First-principles data

beta-divanadium nitride (P-31m, #162), uniaxial strain ∥ [11-20]: +1% | DFT-PBEsol | average DOS within approximately ±0.2 eV of the Fermi level 0.557 states/eV per atom | elastic strain energy 1.161 meV per atom | uniaxial stress (+ tensile, − compressive) 3.675 GPa
tetragonal TaMoN2 (P4/mmm, #123) | MACE-MPA-0 (machine-learned potential) | lowest Γ-point phonon frequency excluding acoustic modes (imaginary reported as negative) -231.4 cm-1
ZrSSe, nanosheet | hybrid DFT (HSE06) (remark: doubtful) | electron affinity (EA) 4.9 eV
InGa5SbAs5 (P3m1), -1% biaxial strain in the (0001) plane | DFT (r2SCAN) (remark: doubtful: the gap is so narrow that the bands may be crossed or inverted) | theoretical bandgap energy 0.0 eV
cubic LaAlO3 (Pm-3m), +2.25% shear strain between [110] and [001] | PBE0@PBE | theoretical bandgap energy 5.8 eV; vs measured: unstrained LaAlO3 (amorphous): band gap 5.6 eV
WMo2 (C2/m) | PET-OMAD-S (machine-learned potential) | mean atomic volume 15 Å3/atom
indium orthovanadate-I | DFT-PBEsol | ε_s 10
hexagonal Mn2CuCoGe2 (P-6m2, #187), +1.6% strain along [1-100], no Poisson relaxation | DFT-PBE | average DOS within approximately ±0.2 eV of the Fermi level 0.728 states/eV per atom | spin polarization around the Fermi energy -15.01 % | largest local magnetic moment (spin contribution) 2.933 μ_B | elastic strain energy 1.998 meV per atom | uniaxial stress (+ tensile, − compressive) 3.502 GPa
monoclinic Ta3VO10 (Pm, #6), under an applied pressure of 3 GPa | hybrid DFT (HSE06) | theoretical bandgap energy 2.4 eV
rock-salt hafnium(IV) carbide (Fm-3m, #225) | SevenNet-l3i5 (machine-learned potential) | isotropic aggregate V_P 6.130 km s⁻¹ | v_t (polycrystal) 3.712 km s⁻¹ | θ_D from the mean sound velocity 525.2 K; vs measured: Debye temperature 552 K (NaCl type, from elastic constants)
trigonal TaWMo (P3m1, #156) | DFT-PBE | unit cell dimension a 3.039 Å | c lattice constant 6.441 Å | ρ 14.85 g/cm3 | mean nearest-neighbor separation 2.725 Å
rhombohedral CuCdGe2O6 (R3, #146) | DFT (LDA) (remark: doubtful: the run may have ended in a false, metastable or unconverged electronic or spin state) | average DOS within approximately ±0.2 eV of the Fermi level 0.592 states/eV per atom | largest local magnetic moment (spin contribution) 0.000 μ_B
hexagonal ordered Si0.5Ge0.5 (P-6m2, #187), +0.8% biaxial strain parallel to (10-10) | GFN1-xTB (tight binding) | lowest Γ-point phonon frequency excluding acoustic modes (imaginary reported as negative) 48.30 cm-1
rhombohedral TlGaSeTe (R3m, #160) | MACE-MPA-0+D3(BJ) (machine-learned potential) | mean atomic volume 30 Å3/atom
Y3AlO6 (Cm), -2.4% biaxial strain in the (001) plane | DFT-PBEsol | maximum distance from Y to its first-shell neighbors 2.438 Å | ε_⊥ (normal to the (001) plane) 1.239 %
wurtzite-derived magnesium germanium nitride | DFT-PBE | maximum distance from Ge to its first-shell neighbors 1.893 Å
BaCaTi2O6 (R3m) | MACE-MPA-0 (machine-learned potential) (remark: without LO-TO splitting) | top zone-centre optical mode 799 cm-1
CaMg2As2 (P-3m1) | DFT-PBEsol | lowest Γ-point phonon frequency excluding acoustic modes (imaginary reported as negative) 110.6 cm-1
cubic SnBi (Fm-3m, #225) | DFT (LDA) (remark: doubtful) | avg. Fermi velocity v_F 13.43 10⁵ m/s
VNbO4 (P-421m) | r2SCAN+rVV10 | magnetic moment 0.3 μ_B/atom
ordered MoSe0.5S1.5, nanosheet | PW91 | ionization energy 5.8 eV
rhombohedral PbZn4Se5 (R3m, #160) | DFT-PBE | mean atomic volume 27 Å3/atom
monoclinic RuPtInSb (Cm, #8), -1.2% biaxial strain parallel to (001) | DFT-PBE | mean atomic volume 19 Å3/atom
monoclinic ordered Hf0.5Zr0.5Cl4 (P2, #3) | HSE06@PBE | theoretical bandgap energy 5.2 eV
tetragonal Ba2ZrPbO6 (P4/mmm, #123), -0.5% biaxial strain parallel to (110) | DFT-PBE | elastic strain energy 0.737 meV per atom | mean in-plane stress σ_∥ (positive = tensile) -1.374 GPa
cubic Fe3RhN (Pm-3m, #221), +1.6% biaxial (111) strain at constant perpendicular cell length | DFT (LDA) | mean nearest-neighbor separation 2.029 Å | distance from rhodium to the closest atom in its first coordination shell 2.640 Å | maximum distance from Rh to its first-shell neighbors 2.667 Å
rhombohedral Co3PtSi4 (R3, #146), applied [11-20]–[0001] shear of +2.25% | GFN1-xTB (tight binding) | elastic strain energy 1.188 meV per atom | shearing stress (τ) 1.318 GPa
K2PdCl4 (P4/mmm) | hybrid DFT (HSE06) | theoretical bandgap energy 2.7 eV; vs measured: optical gap 1.83 eV (single crystal, 8 K, optical absorption)
monoclinic sodium ferrite (C2/m, #12), +2% strain along [001], no Poisson relaxation | DFT-PBEsol | magnetic moment 0.0 μ_B/atom; vs measured: unstrained NaFeO2 (R-3m): saturation moment per atom 1.25 μB (in a saturating field, pulsed-field magnetization to 25 T)
monoclinic BaNaAgSnSe4 (C2, #5), under an applied pressure of 2 GPa | DFT-PBE | mean atomic volume 28 Å3/atom
hexagonal ordered Ta0.8Nb0.2N (P-6m2, #187) | rSCAN | theoretical bandgap energy 0.0 eV
W2Ta3 (Fmmm) | DFT (LDA) | average DOS within approximately ±0.2 eV of the Fermi level 0.839 states/eV per atom